Calculated properties

LiCdAlS$_3$ (No. 8)
functional: SevenNet-0 (machine-learned potential)
bulk modulus: 40 GPa

Al$_2$BAs$_3$ (No. 119), at the lattice parameters of Al$_2$BP$_3$
functional: DFT (r2SCAN)
lowest zone-center optical phonon frequency (negative if imaginary): 67.92 1/cm

In$_3$Al$_4$As$_7$ (No. 160)
functional: DFT (PBEsol)
isotropic aggregate V$_S$: 2.672 km s⁻¹
elastic Debye temperature θ$_D$: 303.0 K

Rb$_2$Ag$_2$ThS$_4$ (No. 12)
functional: DFT (r2SCAN)
computed band-gap energy: 1.92 eV

AlPN$_2$ (No. 115)
functional: DFT (LDA)
remark: doubtful: it includes the strain energy of another functional's geometry
E$_{form}$: -0.32 eV/atom

Sb4Se3 (R-3m), -1% uniaxial strain along [1-100]
functional: HSE06+D3(BJ)
volume per atom: 26.3 A^3/atom

YHfZr (No. 156)
functional: DFT (PBEsol)
remark: without LO-TO splitting
highest optical phonon frequency at Γ: 143 1/cm

RbMgSbCl$_6$ (No. 149)
functional: DFT (r2SCAN)
remark: without LO-TO splitting
highest optical phonon frequency at Γ: 292 1/cm

RbNaMgSe$_2$ (No. 119)
functional: PET-OMat-S (machine-learned potential)
bulk modulus: 19 GPa

TiNbMo$_3$ (No. 160)
functional: MACE-MPA-0 (machine-learned potential)
G$_{VRH}$: 81.02 GPa
Hill-averaged Young's modulus: 217.9 GPa
C11: 333.9 GPa
C12: 168.2 GPa
C13: 192.5 GPa
C33: 331.4 GPa

MoCo$_2$NiAl$_2$ (No. 107)
functional: hybrid DFT (HSE06)
remark: doubtful: it relaxed to a cell whose proportions differ from the given one's by over 8%
E$_{form}$: -0.41 eV/atom

CaZnCu (No. 129)
functional: AM05
remark: doubtful: it includes the strain energy of another functional's geometry
E$_{form}$: -0.13 eV/atom

Pb$_2$STe (No. 166)
functional: M06-SX
computed band-gap energy: 0.93 eV

La$_3$Sn (No. 139)
functional: BEEF-vdW
volume per atom: 32.6 A^3/atom
experiment: La3Sn (Pm-3m): volume = 33.65 Å³/atom (diffraction)

Zn$_2$Sb$_2$O$_7$ (No. 12)
functional: DFT (r2SCAN)
CBM effective mass: 0.29 m0

KInS (No. 11), (001) biaxial strain, ε = +1%
functional: DFT (r2SCAN)
a-axis lattice constant: 6.177 Å
lattice parameter b: 4.470 Å
c-axis length: 7.373 Å
crystal density: 3.331 g/cm³
mean NN distance: 2.828 Å
shortest In–neighbor distance in the first coordination shell: 2.635 Å

Mg$_6$SSe$_2$Te$_3$ (No. 6), ε$_{biax}$ = +2.4% in the (100) plane, all other strains zero
functional: DFT (r2SCAN)
mean NN distance: 2.632 Å
shortest S–neighbor distance in the first coordination shell: 2.528 Å
maximum first-shell S–neighbour separation r$_{max}$: 2.584 Å

YIn$_3$Cu$_4$O$_8$ (No. 166)
functional: DFT (r2SCAN)
E$_{form}$: -1.66 eV/atom

Y$_2$S$_2$Se (No. 71)
functional: DFT (LDA)
bulk modulus: 58 GPa

Sc$_2$HfRu$_3$Si$_3$ (No. 38)
functional: LAK
E$_{form}$: -0.97 eV/atom

MgTe (No. 166)
functional: HSE06+D3
volume per atom: 32.9 A^3/atom
experiment: MgTe (P63mc): volume = 33.00 Å³/atom (diffraction)

NaLiBe$_2$P$_2$ (No. 164)
functional: DFT (r2SCAN)
hole effective mass (harmonic mean over directions): 0.441 m0
G$_{VRH}$: 44.41 GPa
Hill-averaged Young's modulus: 105.5 GPa
C11: 202.9 GPa
C12: 44.27 GPa

La$_2$Ni$_4$AsPN$_2$ (No. 38)
functional: optB86b-vdW
density of states within about 0.4 eV of the Fermi energy: 0.681 states/eV per atom

LaSc$_2$InN$_4$ (No. 123)
functional: hybrid DFT (HSE06)
remark: doubtful: it includes the strain energy of another functional's geometry
E$_{form}$: -1.08 eV/atom